DFT results

Calculations on HfN4NbZr2 in Cmmm (under biaxial strain of +2.25% in the (001) plane) with DFT (PBEsol) yield an atomic volume of 12 A^3/atom.

With DFT (PBE), we obtain for Co2NiSi6 in P-3m1 an atomic volume of 13 A^3/atom.

With DFT (PBEsol), we obtain for tetragonal O3W in P4/ncc an atomic volume of 14 A^3/atom. When it is measured, the volume is 13.74 Å³/atom (diffraction).

Calculations on Cl2Cu3P2Sb in Fmm2 with PBE+D3 yield an atomic volume of 20 A^3/atom.

Calculations on AlAsO4 in P3221 with DFT (PBEsol) yield an atomic volume of 14 A^3/atom. Experimentally, it has a volume of 13.66 Å³/atom (diffraction).

Calculations on As2GaIn in Cm with DFT (PBE) yield an atomic volume of 27 A^3/atom.

Calculations on HfN in P63/mmc with AM05 yield an atomic volume of 11 A^3/atom. Experiment gives HfN (Fm-3m) a volume of 11.53 Å³/atom (diffraction).

With rigid-ion Morse (force field), we obtain for Mg3ZnO4 in Pmm2 (-1.5% biaxial strain in the (010) plane) an atomic volume of 11 A^3/atom.